First-principles data

Compound; Space group; System; Functional; Remark; Volume per atom [Å^3/atom]; experiment
Rh-Pt-Al compound RhPtAl2; Fm-3m, cubic; -; r²SCAN; -; 14; -
NbMoN2; R-3m; at 9 GPa; PBEsol; -; 10; -
Mg2CdSn3O6 (magnesium cadmium tin oxide); Cm, monoclinic; -; r²SCAN+D3(BJ); -; 17; -
CsCdP3O6; R3, rhombohedral; -; LDA; -; 16; -
Ta7Ru; I4/mmm; -; HSE06; -; 17; -
LiO2Cl; P42/ncm; -; SevenNet-l3i5+D3(BJ) (machine-learned potential); -; 14; volume = 14.35 Å³/atom (293 K, diffraction)
WCo2Al; Fm-3m; -; EAM (force field); -; 14; -
Ru-Ni-Cu compound RuNi6Cu5; Immm, orthorhombic; -; r²SCAN; doubtful; 11; -
Ir3Si4 (iridium silicide); R-3m, rhombohedral; -; PBEsol; -; 15; -
B3 MgTe; -; -; PBEsol; -; 33; MgTe (P63mc): volume = 33.00 Å³/atom (diffraction)
Ir-Cu compound IrCu7; P4/mmm, tetragonal; -; r²SCAN; -; 12; -
La-Au-Al compound LaAuAl; C2/m, monoclinic; -; PBEsol; -; 24; -
B2 IrAl; Pm-3m, cubic; -; SCAN; -; 13; -
cubic BaSi2; -; under 4.5 GPa; r²SCAN; -; 24; BaSi2 (P-3m1) at ambient pressure: volume = 25.20 Å³/atom (diffraction)
ScZn3AlO6; R3m; at 4.5 GPa; PBEsol; -; 11; -
MoWPt4Si6; Pm; -1% biaxial strain in the (001) plane; PET-OMAD-S (machine-learned potential); -; 14; -